First-principles data

ordered Hf$_{0.625}$Zr$_{0.375}$Si (space group C2) / vdW-DF-cx (remark: doubtful: it includes the strain energy of another functional's geometry) / formation enthalpy -0.92 eV atom⁻¹
rock-salt aluminium nitride / MACE-MPA-0 (machine-learned potential) (remark: without LO-TO splitting) / ω$_{max}$(Γ) 412 cm⁻¹ [observed: AlN (F-43m): highest zone-centre phonon = 646 cm⁻¹ (film, infrared spectroscopic ellipsometry)]
thallium niobium selenide Tl$_{3}$NbSe$_{4}$ (space group I-43m), -2% biaxial strain in the (110) plane / SevenNet-0 (machine-learned potential) / volume per atom 32.2 Å³/atom
Ti (space group Im-3m) / SevenNet-l3i5 (machine-learned potential) / ΔE vs. HCP 33.60 meV atom⁻¹
Ni-Mn-In compound Ni$_{2}$MnIn (space group Fm-3m) / DFT-PBE / volume per atom 13.9 Å³/atom [observed: volume = 14.01 Å³/atom (diffraction)]
scandium yttrium aluminum oxide Sc$_{2}$YAl$_{3}$O$_{9}$ (space group Cmmm) / DFT-PBE / computed band gap 1.59 eV
ordered InP$_{0.75}$As$_{0.25}$ (space group Amm2) / DFT-PBE / cell length a 4.255 Å / cell length b 8.508 Å / lattice parameter c 12.02 Å / calculated density 4.785 g/cc / average nearest-neighbor distance ⟨d$_{NN}$⟩ 2.592 Å / shortest In–neighbor distance in the first coordination shell 2.577 Å
Hf2ZrTiN4 (space group Cm), -1.6% biaxial strain in the (001) plane / DFT-PBE / DOS within ~0.2 eV of E$_{F}$ 0.361 states/eV per atom / strain energy 10.49 meV atom⁻¹ / average of the two in-plane principal stresses (tension taken as positive) -9.011 GPa
GeSnO4 (space group Cmmm), +3% uniaxial strain along [010] / DFT-PBEsol / volume per atom 11.1 Å³/atom
NiPO3 (space group No. 160) / CHGNet 0.3.0 (machine-learned potential) (remark: doubtful: it relaxed to a cell whose proportions differ from the given one's by over 8%) / C$_{11}$ 60.78 GPa / C$_{12}$ 61.09 GPa / C$_{13}$ 24.96 GPa / C$_{33}$ 42.41 GPa / C$_{44}$ -17.40 GPa / maximum phonon frequency at Γ (simulation cell) 946.6 cm⁻¹
MgCu2 (space group Fd-3m) / SevenNet-l3i5 (machine-learned potential) (remark: without LO-TO splitting) / ω$_{max}$(Γ) 317 cm⁻¹
SnHgSeTe (space group Pmm2), +3% uniaxial strain along [010] / PET-OMat-S (machine-learned potential) / volume per atom 30.6 Å³/atom